First-principles data

Compound & Space group & System & experimental value & Theory & Remark & Result \\
\hline
LuCu$_4$ & I4/m, #87 & lattice parameters set to LuAg$_4$ values & - & DFT-r2SCAN & - & mean distance to the nearest neighbour 2.609 Å; mean distance from the Cu site to its 12 nearest neighbours 2.975 Å \\
Ga$_2$TeSe$_4$ & C2/m, #12 & - & - & r²SCAN+D3(BJ) & - & mean electron mass 0.38 electron masses \\
MnFeCo6 & Cmmm & - & - & MEAM (force field) & without LO-TO splitting & top optical phonon 276 cm⁻¹ \\
CaMg5As4 & P-3m1 & - & - & HSE12 & - & theoretical smallest direct gap 2.246 eV \\
SrRhHgGa2 & P4/mmm & - & - & DFT-r2SCAN & - & energy of formation -0.43 eV per atom \\
Ge5Si7C4 & Pm & at 20 GPa & - & DFT-HSE06 & - & theoretical band gap 0.00 eV \\
C$_6$H$_8$N$_2$O$_2$ & P2$_1$/c, #14 & - & - & r²SCAN+D3(BJ)+SOC & - & hole mass (harmonic mean over directions) 2.787 m_e \\
CaAuGa$_6$ & P4/mmm, #123 & +3% (001) biaxial strain & - & DFT-PBEsol & doubtful: the k-mesh, or the interpolation on it, may be too coarse & density of states within about 0.2 eV of the Fermi level 0.313 states/eV per atom \\
Al$_2$Ga$_2$BP$_5$ & R3m, #160 & R3m atomic arrangement with 29% mixed pairs & - & PET-OMAD-S (machine-learned potential) & - & energy of formation -0.32 eV per atom \\
W5Cu & P4/mmm & - & - & r²SCAN+rVV10 & - & volume 15.1 Å³ per atom \\
Hf$_3$Mn$_2$Ag & P4/mmm, #123 & at a pressure of 15 GPa & - & DFT-PBEsol & - & reflectance at 589 nm 54.79 %; refractive index at 589 nm 3.709 \\
Ti2Nb3Ru5 & P4/mmm & - & - & DFT-PBEsol & - & density of states within about 0.2 eV of the Fermi level 0.913 states/eV per atom \\
NbMo$_3$Se$_5$Te$_3$ & P3m1, #156 & - & - & r²SCAN+D3(BJ) & - & theoretical band gap 0.00 eV \\
MgTi3Ir2NiIn2 & Amm2 & - & - & DFT-PBEsol & - & energy of formation -0.45 eV per atom \\
SiSn & P6$_3$mc, #186 & +3% (0001) biaxial strain & - & PET-OMAD-S (machine-learned potential) & - & volume 28.1 Å³ per atom \\
TiFeSn & P6$_3$/mmc, #194 & - & - & SCAN+rVV10 & doubtful: it includes the strain energy of another functional's geometry & energy of formation -0.12 eV per atom \\
Mg3Pt3Zn2 & Immm & +1% biaxial strain in the (001) plane & - & DFT-r2SCAN & - & longest distance from Mg to its first shell of neighbours 2.907 Å; strain normal to the (001) plane -1.112 % \\
Cu$_2$Ni$_3$Sn$_2$ & C2/m, #12 & +0.75% (001) biaxial strain & - & DFT-PBEsol & - & density of states within about 0.2 eV of the Fermi level 0.609 states/eV per atom; energy relative to the unstrained cell 0.774 meV/atom; mean in-plane stress, positive in tension 1.155 GPa \\
HfTiSi4 & F222 & +2.4% biaxial strain in the (001) plane & - & DFT-r2SCAN & - & lattice constant a 5.030 Å; lattice constant b 8.624 Å; lattice constant c 8.656 Å; density 5.991 g/cm³; mean distance to the nearest neighbour 2.586 Å; shortest distance from Si to its first shell of neighbours 2.565 Å \\
CaIn & Pm-3m & on the lattice of CaLi & - & DFT-r2SCAN & - & mean distance to the nearest neighbour 3.468 Å; mean distance from the In site to its 8 nearest neighbours 3.468 Å \\
Ba$_2$CoB$_2$O$_6$ & R-3m, #166 & - & - & MACE-MPA-0 (machine-learned potential) & - & elastic constant C11 72.95 GPa; elastic constant C12 210.4 GPa; elastic constant C13 38.44 GPa; elastic constant C33 90.60 GPa; elastic constant C44 -32.92 GPa \\
Cs2AlH4F & P4/mmm & - & - & vdW-DF & - & volume 21.1 Å³ per atom \\
Ta$_2$Nb$_3$Pt & Cmmm, #65 & - & - & optB88-vdW & - & density of states within about 0.2 eV of the Fermi level 0.850 states/eV per atom \\
LiO2Cl & Cmcm & - & LiO2Cl (P42/ncm): volume 14.35 Å³/atom (293 K, diffraction) & r²SCAN+D3(BJ) & - & volume 13.3 Å³ per atom \\